DFT results

W3TaSe6Te2 in P-6m2 was studied in GGA-PBEsol, where its theoretical Eg equals 0.00 eV.

Within GGA-PBEsol, Mn3Cu3ZnAl5 in P4mm (-1.6% uniaxial strain along [100]) is found to have a magnetic moment per atom of 0.54 μB per atom.

Within GGA-PBE, InAg in P-6m2 is found to have a volume per atom of 21.3 Å³ per atom.

Within r²SCAN, Si6GeC5 in P31m (uniaxial [11-20] strain of +1.5%) is found to have an electron effective mass m* of 0.32 m0.

Ge2SnTiO6 in P4/mmm was studied in GGA-PBE, where its G_Hill equals 74.86 GPa, its E_VRH equals 195.5 GPa, its elastic stiffness constant C11 equals 268.6 GPa, its elastic stiffness constant C12 equals 136.4 GPa and its elastic stiffness constant C13 equals 104.0 GPa.

NbPb2AlO6 in Pmm2 was studied in MS2, where its volume per atom equals 12.3 Å³ per atom.

Within PET-OMat-S (machine-learned potential), TiNbCo4 in R-3m is found to have a formation enthalpy of -0.23 eV atom⁻¹.

Within rev-vdW-DF2, galena (PbS) is found to have a G_Hill of 31.69 GPa, an E_VRH of 80.15 GPa, an elastic stiffness constant C11 of 140.7 GPa, an elastic stiffness constant C12 of 14.76 GPa, an elastic stiffness constant C44 of 19.25 GPa and a νH of 0.265. Measurements on it find a shear modulus of 33 GPa (cubic, polycrystal, 293 K), a Young's modulus of 70.2 GPa (300 K, ultrasonic pulse-echo), a C11 of 127 GPa (rock salt, 300 K), a C12 of 29.8 GPa (cubic), a C44 of 23 GPa (300 K) and a Poisson's ratio of 0.27 (cubic, polycrystal, 293 K).